Crystal, Space group, Case, Theory, Remark, Volume per atom [Å³/atom], experiment
Nb3Au2, I4/mmm, -3% uniaxial strain along [001], OFR2, -, 17, unstrained Nb3Au2 (I4/mmm): volume = 17.34 Å³/atom (diffraction)
ZnTe, P63/mmc, started as P63/mmc, r²SCAN, doubtful: it relaxed to a cell whose proportions differ from the given one's by over 8%, 30, ZnTe (F-43m): volume = 28.22 Å³/atom (diffraction)
Sr3MnN3, P63/m, no spin, PBEsol, -, 19, -
β-Al2TiO5, Cmcm, -1% uniaxial strain along [001], rigid-ion Morse (force field), doubtful: it relaxed to a cell whose proportions differ from the given one's by over 8%, 10, -